hybrid DFT (HSE06) run on Nb1 O5 Se1 (P1), neutral vacancy on the O sublattice (site 5 of 10), simulation box of 28 atoms finished: calculated maximum bandgap in the neighbourhood of the Fermi energy = 4.204 eV, calculated gap between the highest occupied and lowest unoccupied levels = 4.204 eV
DFT (r2SCAN) run on intermetallic Sc4Zr (C2/m), substitutional Ti impurity at the Sc site, on 1 of 24 sublattice sites finished: lattice parameter a = 10.24 Å, b lattice parameter = 4.571 Å, length of lattice vector c = 7.264 Å, mean dopant–neighbour distance over the 12 closest atoms = 3.182 Å, relative change in volume per atom = -1.135 %
HSEsol run on C1 Ge2 Si5 (010) surface (Cm), 7.3 Å slab finished: EA = 4.26 eV
SevenNet-l3i5 (machine-learned potential) run on B1 Ba1 Na1 O3 (C2/m) finished: cell volume per atom = 14.1 A^3/atom [experiment: volume 13.51 Å³/atom (diffraction)]
r²SCAN+D3(BJ)-ATM run on zinc indium vanadium oxide ZnIn2VO6 (P1), neutral vanadium antisite on the In site (site 1 of 2), 30-atom supercell, referenced to the pure elements finished: defect formation energy = -1.90 eV
AM05 run on Ti5Ru6Al (Immm), neutral H interstitial, 24-atom cell, from the pure elements (remark: doubtful: it includes the strain energy of another functional's geometry) finished: defect formation energy = -0.01 eV
DFT-LDA run on intermetallic Ni2ZnAl2 (P4/mbm), neutral Ni antisite on the Zn site, 30-atom supercell, referenced to the pure elements (remark: doubtful: it includes the strain energy of another functional's geometry) finished: defect formation energy = 0.12 eV
PET-OMAD-S (machine-learned potential) run on Ge2 S1 Se1 Sn2 Te2 (Pm) finished: E_form = -0.26 eV/atom
HISS run on Pt1 S5 Se1 Sn2 (Cm), 2D sheet, number of layers: 1 finished: calculated VBM–CBM gap = 2.75 eV
optPBE-vdW run on intermetallic CoIrPt4Al8 (C2/m) (remark: doubtful: it includes the strain energy of another functional's geometry) finished: E_form = -0.93 eV/atom
DFT (PBEsol) run on CaMn2Sb2 (P-3m1), (11-20) surface, 4.2 Å film (remark: not the ground state) finished: calculated VBM–CBM gap = 0.00 eV
r²SCAN+D3(BJ) run on Sb1 Se2 (C2/m), 2D sheet, number of layers: 1 finished: calculated direct band gap = 1.869 eV
DFT-LDA run on ordered Cd0.75Hg0.25Te (P-4m2) finished: calculated gap between the highest occupied and lowest unoccupied levels = 0.022 eV
HSE06+D3 run on ordered SnS0.4Se1.6 (C2/m) finished: average layer spacing d_avg = 6.321 Å
DFT (r2SCAN) run on fluorite-type PtIn2, substitutional Si impurity at the Pt site, dopant: Si, 6.25% finished: lattice parameter a = 6.412 Å, mean dopant–neighbour distance over the 8 closest atoms = 2.843 Å, relative change in volume per atom = 0.372 %
hybrid DFT (HSE06) run on In1 S2 Te1 (R-3m) finished: DOS within ~0.2 eV of E_F = 0.283 states/eV per atom, avg. Fermi velocity v_F = 6.393 10⁵ m/s
PET-OMat-S (machine-learned potential) run on intermetallic Rh4NiZnIn2 (P4/mmm) finished: shear modulus (VRH average) = 59.10 GPa, Hill Young's modulus E_H = 158.8 GPa, elastic constant C11 = 271.1 GPa, elastic constant C12 = 89.29 GPa, elastic constant C13 = 146.3 GPa, elastic constant C33 = 214.1 GPa
rev-vdW-DF2 run on S2 Se1 Sn1 Te3 Ti2 (P1) finished: E_form = -0.75 eV/atom
PET-MAD-S 1.6 (machine-learned potential) run on Pt2CuAl3 (P-4m2), Ge substituting for Al (next to 4 Pt), 1 in 12 finished: ΔE_sub = 0.73 eV
vdW-DF3-opt2 run on intermetallic AgZn2Ga (R3m), substitutional In impurity at the Zn site (site 1 of 2), dopant: In, 25% finished: DOS within ~0.4 eV of E_F = 0.305 states/eV per atom
DFT (PBEsol) run on Ti4InGeC2 (P-6m2) finished: bulk modulus B_0 = 152 GPa
DFT (PBEsol) run on intermetallic Fe3Co5 (R-3m), substitutional Ga impurity at the Co site (next to 8 Co), on 1 of 20 sublattice sites finished: DOS within ~0.4 eV of E_F = 0.886 states/eV per atom, spin polarisation near the Fermi level = -60.62 %, max. atomic spin moment m_s = 2.759 μ_B
DFT (r2SCAN) run on Y3CuO6 (P-1), (110) surface, 11.5 Å film finished: calculated VBM–CBM gap = 0.99 eV
DFT (PBEsol) run on scandium indium aluminum nitride Sc2InAl2N5 (Imm2), (010) face, 8.8 Å slab finished: E_vac − E_VBM = 4.23 eV
hybrid DFT (HSE06) run on intermetallic Ca2PtAu (010) surface (Amm2), 7.8 Å slab (remark: doubtful: it includes the strain energy of another functional's geometry) finished: surface formation energy = 0.86 J/m2
DFT (PBEsol) run on intermetallic Sr4Mg3Zn2, (110) slab, film thickness ~8 Å, plane indexed on the ordered lattice, Ga replacing the outermost Zn atoms finished: calculated VBM–CBM gap = 0.00 eV
hybrid DFT (HSE06) run on intermetallic Ta11Nb (010) surface (Cmmm), 20.9 Å slab finished: E_vac − E_F = 4.93 eV
rev-vdW-DF2 run on Se4 Te3 (C2/m), neutral vacancy on the Te sublattice (site 2 of 2), 35-site supercell, μ_Te at the Te-rich limit (remark: doubtful: it includes the strain energy of another functional's geometry) finished: defect formation energy = 0.16 eV
DFT (PBEsol) run on intermetallic Nb2Cr (I4/mmm) finished: DOS within ~0.4 eV of E_F = 1.075 states/eV per atom
hybrid DFT (HSE06) run on CdHgZn2Te4 (Cm), Ga substituting for Hg, 1 in 4 finished: calculated maximum bandgap in the neighbourhood of the Fermi energy = 0.755 eV, calculated gap between the highest occupied and lowest unoccupied levels = 0.000 eV
DFT (PBEsol) run on titanium chromium nitride TiCrN (P4/nmm), (100) face, 7.3 Å slab (remark: doubtful) finished: calculated VBM–CBM gap = 0.00 eV
DFT-LDA run on intermetallic Fe4CoNi15 (P4/mmm), substitutional Al impurity at the Fe site (site 1 of 2), dopant: Al, 25% finished: DOS within ~0.4 eV of E_F = 1.076 states/eV per atom, spin polarisation near the Fermi level = -53.82 %, total spin magnetic moment of the cell = 17.94 μ_B, max. atomic spin moment m_s = 2.757 μ_B